DFT-LDA predicts that Ta3Si (tantalum silicide) in I-4 has a near-Fermi-level density of states (DOS, window half-width ≈ 0.4 eV) of 0.682 states/eV per atom.
HSE predicts that a neutral Si vacancy in LaCu6Si2 in P4/mmm (36-atom cell) has a near-Fermi-level density of states (DOS, window half-width ≈ 0.4 eV) of 0.298 states/eV per atom.
HSE gives the point defect Ca_i (q = 0) in SrCa3Au4 intermetallic in P4/mmm (32 atoms/cell) a near-Fermi-level density of states (DOS, window half-width ≈ 0.4 eV) of 0.535 states/eV per atom.
r2SCAN-L predicts that Ti5Se4 (titanium selenide) in I4/m has a near-Fermi-level density of states (DOS, window half-width ≈ 0.4 eV) of 0.796 states/eV per atom.
GGA-PBEsol gives the point defect Au_Mg in MgLaSn2 intermetallic in I-42m (1 of 8 replaced) a near-Fermi-level density of states (DOS, window half-width ≈ 0.4 eV) of 0.359 states/eV per atom.
r2SCAN+D3(BJ)-ATM gives HfCu2Al intermetallic in P63/mmc a near-Fermi-level density of states (DOS, window half-width ≈ 0.4 eV) of 0.328 states/eV per atom.
r²SCAN gives LaIrZn intermetallic in Pnma a near-Fermi-level density of states (DOS, window half-width ≈ 0.4 eV) of 0.505 states/eV per atom.
MS0 gives YHfCo4 in F-43m a near-Fermi-level density of states (DOS, window half-width ≈ 0.4 eV) of 0.582 states/eV per atom, a spin polarization near the Fermi level of 8.44 % and a highest spin magnetic moment among all atomic sites of 1.055 μB.
r2SCAN-L gives ReNi4 intermetallic in I4/m a near-Fermi-level density of states (DOS, window half-width ≈ 0.4 eV) of 0.890 states/eV per atom.
HSE gives Hf4Ni7PdSn4 intermetallic in P-43m a near-Fermi-level density of states (DOS, window half-width ≈ 0.4 eV) of 0.308 states/eV per atom and an energy of mixing ΔE_mix (reference states: HfPd2Sn and HfNi2Sn, both in space group Fm-3m) of 11.06 meV per atom.
DFT-LDA predicts that CaAl3Ge in P1 has a near-Fermi-level density of states (DOS, window half-width ≈ 0.4 eV) of 0.424 states/eV per atom.
r2SCAN-L gives La substituting for Mo in VMoO5 in P4/n (1 in 4) a near-Fermi-level density of states (DOS, window half-width ≈ 0.4 eV) of 0.170 states/eV per atom, a spin polarization near the Fermi level of 32.06 %, a total spin moment per cell of 0.834 μB and a highest spin magnetic moment among all atomic sites of 0.155 μB.
GGA-PBEsol predicts that a neutral Pd vacancy in Ca2Pd3Ag in R-3m (24-atom cell) has a near-Fermi-level density of states (DOS, window half-width ≈ 0.4 eV) of 0.420 states/eV per atom.
GGA-PBEsol gives Hg substituting for Ga (3-fold site) in Ba5Ga5Sn in P-6m2 (1 in 20) a near-Fermi-level density of states (DOS, window half-width ≈ 0.4 eV) of 0.420 states/eV per atom.
rVV10 predicts that the point defect Cu_Pd in VPd2Ag intermetallic in P4/mmm (1 of 16 replaced) has a near-Fermi-level density of states (DOS, window half-width ≈ 0.4 eV) of 0.861 states/eV per atom.
GGA-PBEsol gives N substituting for O (site 4 of 4) in Ba3TaSn2O9 in P4/mmm (1 in 18) a near-Fermi-level density of states (DOS, window half-width ≈ 0.4 eV) of 0.044 states/eV per atom.
HSE predicts that Hf substituting for Y in YIrSi in Pnma (6.25% Hf) has a near-Fermi-level density of states (DOS, window half-width ≈ 0.4 eV) of 0.228 states/eV per atom.
r2SCAN+rVV10 gives the point defect Mo_Se (q = 0) (site 4 of 6) in NbMo3Se6Te2 in P3m1 (36 atoms/cell) (remark: doubtful: the cells may differ in a second way, such as a distortion that only some of them made, so their differences needn't come from the stated change) a near-Fermi-level density of states (DOS, window half-width ≈ 0.4 eV) of 0.192 states/eV per atom.
r2SCAN+D3(BJ)-ATM+SOC gives Ba2Au in I4/mmm a near-Fermi-level density of states (DOS, window half-width ≈ 0.4 eV) of 0.888 states/eV per atom.
r2SCAN+SOC predicts that the point defect Au_Ag in Ca2Ni3AgSb4 (calcium nickel silver antimonide) in P-4m2 (1 of 4 replaced) has a near-Fermi-level density of states (DOS, window half-width ≈ 0.4 eV) of 0.461 states/eV per atom.
MS1 predicts that NbPd6Zn intermetallic in P4/mmm has a near-Fermi-level density of states (DOS, window half-width ≈ 0.4 eV) of 0.500 states/eV per atom.
HSE03 gives Hf2Nb2CN3 in P4/mmm a near-Fermi-level density of states (DOS, window half-width ≈ 0.4 eV) of 0.367 states/eV per atom.
SOGGA gives a neutral Zn-on-Pd antisite in Ti2PdCu2Zn2 in R-3m (28-atom cell) a near-Fermi-level density of states (DOS, window half-width ≈ 0.4 eV) of 0.568 states/eV per atom, a spin polarization near the Fermi level of -0.90 %, a total spin moment per cell of 4.336 μB and a highest spin magnetic moment among all atomic sites of 0.468 μB.
r²SCAN predicts that the point defect S_N in Hf2CN in I41/amd (1 of 8 replaced) has a near-Fermi-level density of states (DOS, window half-width ≈ 0.4 eV) of 0.217 states/eV per atom.
r²SCAN predicts that the point defect V_Sn (q = 0) in BaNi2Sn2O7 (barium nickel tin oxide) in I4/mmm (24 atoms/cell) (remark: not the ground state) has a near-Fermi-level density of states (DOS, window half-width ≈ 0.4 eV) of 0.312 states/eV per atom, a spin polarization near the Fermi level of 8.44 %, a total spin moment per cell of 4.264 μB and a highest spin magnetic moment among all atomic sites of 1.057 μB.
HSE12s gives hcp Co a near-Fermi-level density of states (DOS, window half-width ≈ 0.4 eV) of 0.506 states/eV per atom, a spin polarization near the Fermi level of -61.05 % and a highest spin magnetic moment among all atomic sites of 2.181 μB. Experiment gives Co (P63/mmc) an ordered moment of 1.71 μB (powder, for Co).
r2SCAN+SOC gives the point defect V_As (q = 0) (site 2 of 3) in Ba2AuCu3As4 (barium gold copper arsenide) in P-4m2 (40 atoms/cell) a near-Fermi-level density of states (DOS, window half-width ≈ 0.4 eV) of 0.365 states/eV per atom.
r2SCAN+D3(BJ)-ATM gives Ti5C3P2 in R-3m a near-Fermi-level density of states (DOS, window half-width ≈ 0.4 eV) of 0.396 states/eV per atom.
HSE predicts that La3NPBi in P21/m has a near-Fermi-level density of states (DOS, window half-width ≈ 0.4 eV) of 0.067 states/eV per atom.
SOGGA gives LaPdGa5 in P4/mmm a near-Fermi-level density of states (DOS, window half-width ≈ 0.4 eV) of 0.421 states/eV per atom.
HSE gives the point defect Cu_Rh in NbRh intermetallic in P4/mmm (1 of 16 replaced) a near-Fermi-level density of states (DOS, window half-width ≈ 0.4 eV) of 0.665 states/eV per atom.
HSE gives the point defect Ir_Fe (3-fold site) in Fe2SnBiO6 (iron tin bismuth oxide) in R3 (1 of 8 replaced) (remark: not the ground state; doubtful: the cells may be in different spin or electronic states, so their differences needn't come from the stated change) a near-Fermi-level density of states (DOS, window half-width ≈ 0.4 eV) of 0.093 states/eV per atom and a spin polarization near the Fermi level of -100 %.